{"compound": "zinc-blende InAs", "system": "under biaxial strain of -1.2% in the (111) plane", "method": "PBEsol", "remark": "without LO-TO splitting", "ω_max(Γ) [1/cm]": 213, "observed": "unstrained InAs (zincblende, F-43m): highest zone-centre phonon 217.4 cm⁻¹ (300 K, polarized micro-Raman)"}
{"compound": "Ca3SSe2", "space_group": "P3m1", "method": "PBE", "mass density [g cm⁻³]": 3.344, "mean nearest-neighbor separation [Å]": 2.934, "lattice constant a [Å]": 4.099, "lattice parameter c [Å]": 21.18}
{"compound": "KLiH2S2", "space_group": "P-4m2", "method": "BLYP", "m_e* [m0]": 0.52}
{"compound": "NiAs-type MnSb", "space_group": "P6_3/mmc", "system": "spin polarisation off", "method": "MS2", "remark": "doubtful: it includes the strain energy of another functional's geometry", "E − E_FM (FM-initialized reference) [meV per Mn atom]": 458.2}
{"compound": "cuprite (Cu2O)", "method": "GW (G₀W₀@PBEsol)", "calculated E_gap [eV]": 1.2, "observed": "band gap 2.17 eV (cubic, 298 K)"}
{"compound": "Cs3ClBr2", "space_group": "P-6m2", "method": "GW (G₀W₀@PBE)", "calculated E_gap [eV]": 6.8}
{"compound": "Hf3GeO8", "space_group": "Cmmm", "method": "PBEsol", "volume [Å³ per atom]": 10}
{"compound": "NaLiClI", "space_group": "R3m", "system": "at 0.5 GPa", "method": "LDA", "volume [Å³ per atom]": 22}
{"compound": "Zr10AlPb6Sn", "space_group": "P-31m", "system": "uniaxial strain ∥ [11-20]: +2.25%, transverse dimensions constant", "method": "r2SCAN", "mean nearest-neighbor separation [Å]": 2.945, "shortest bond length from Pb to its first coordination sphere [Å]": 3.048, "longest center-to-vertex distance in the Pb coordination polyhedron [Å]": 3.832}
{"compound": "SrSi2", "space_group": "R-3m", "method": "MACE-MPA-0 (machine-learned potential)", "heat of formation [eV atom⁻¹]": -0.4, "observed": "SrSi2 (I41/amd): formation enthalpy -120.9 kJ/mol (298 K, Knudsen effusion mass spectrometry and weight loss)"}
{"compound": "TiMoS3Te", "space_group": "P3m1", "method": "LDA", "volume [Å³ per atom]": 19}
{"compound": "AlBAs2", "space_group": "Amm2", "method": "PBE+D3(BJ)", "volume [Å³ per atom]": 18}
{"compound": "Mg2SnGeO6", "space_group": "Cm", "system": "(100) in-plane biaxial strain of +1.6%, no out-of-plane cell relaxation", "method": "PBEsol", "energy difference ΔE with respect to the unstrained lattice [meV atom⁻¹]": 4.806, "mean in-plane stress σ_∥ (positive = tensile) [GPa]": 4.339}
{"compound": "Sc2YN3", "space_group": "P-3m1", "method": "PBEsol", "elastic constant C33 [GPa]": 400.8, "elastic constant C44 [GPa]": 147.8}
{"compound": "KNiTiO4", "space_group": "Pnma", "method": "PBE+U", "volume [Å³ per atom]": 13}
{"compound": "Rb2LiRhF6", "space_group": "P-3m1", "method": "PET-MAD-S 1.6 (machine-learned potential)", "lowest optical phonon frequency at Γ (imaginary shown as negative) [1/cm]": 37.24}
{"compound": "MgCdSe2", "space_group": "P3m1", "method": "r2SCAN+D3(BJ)", "volume [Å³ per atom]": 27}
{"compound": "TaMo2N3", "space_group": "C2/m", "system": "at 7.5 GPa", "method": "PBE", "volume [Å³ per atom]": 10}
{"compound": "MgSiSb2", "space_group": "R3m", "method": "MACE-MPA-0 (machine-learned potential)", "heat of formation [eV atom⁻¹]": 0.1}
{"compound": "1T-HfSe2", "space_group": "P-3m1", "system": "+3% biaxial strain in the (0001) plane, other dimensions held", "method": "optB88-vdW", "calculated E_gap [eV]": 0.6, "observed": "HfSe2 (P-3m1): band gap 1.13 eV (n-type)"}
{"compound": "Mg2TlAl", "space_group": "F-43m", "method": "PET-OMat-S (machine-learned potential)", "volume [Å³ per atom]": 23}
{"compound": "Cs2SnBr3I3", "space_group": "Fmm2", "system": "+4.5% shear strain between [001] and [010]", "method": "MS2", "remark": "doubtful", "directionally averaged hole effective mass (harmonic mean) [m0]": 0.743}
{"compound": "Ag3AsSe3", "space_group": "R3c", "system": "+0.75% biaxial strain in the (0001) plane", "method": "PBE0", "remark": "doubtful: the k-points may have missed a band edge, or a crossing of bands", "calculated E_gap [eV]": 2.0}
{"compound": "PtGe", "space_group": "Pm-3m", "method": "PET-OMat-S (machine-learned potential)", "elastic constant C11 [GPa]": 119.1, "elastic constant C12 [GPa]": 131.6, "elastic constant C44 [GPa]": -11.53}
{"compound": "ScSb2S4I", "space_group": "P4/mmm", "method": "PET-MAD-S 1.6 (machine-learned potential)", "volume [Å³ per atom]": 31}
{"compound": "Ni2SSe", "space_group": "P3m1", "method": "rSCAN", "heat of formation [eV atom⁻¹]": -0.3}
{"compound": "TiTa2W2Cr", "space_group": "C2/m", "system": "uniaxial strain ∥ [100]: +3.6%, transverse dimensions constant", "method": "PBEsol", "mean nearest-neighbor separation [Å]": 2.720, "shortest bond length from Ti to its first coordination sphere [Å]": 2.562, "longest center-to-vertex distance in the Ti coordination polyhedron [Å]": 2.612}
{"compound": "NiO", "space_group": "R-3m", "system": "-2.4% uniaxial strain along [0001]", "method": "revPBE", "calculated E_gap [eV]": 1.0, "observed": "unstrained NiO (R-3m): band gap 4.0 eV (powder, O K-edge x-ray emission and absorption)"}
{"compound": "GaAlO3", "space_group": "I4/mcm", "method": "r2SCAN", "directionally averaged hole effective mass (harmonic mean) [m0]": 1.447}
{"compound": "MoSi3C4", "space_group": "P3m1", "method": "optB88-vdW", "volume [Å³ per atom]": 11}
{"compound": "Ta3NbS10", "space_group": "P4mm", "system": "at p = 1 GPa", "method": "PBE", "density of states within about 0.4 eV of the Fermi energy [states/eV per atom]": 0.432}
{"compound": "Mn2Sb2O5", "space_group": "P-3m1", "system": "at p = 3 GPa", "method": "rev-vdW-DF2", "volume [Å³ per atom]": 13}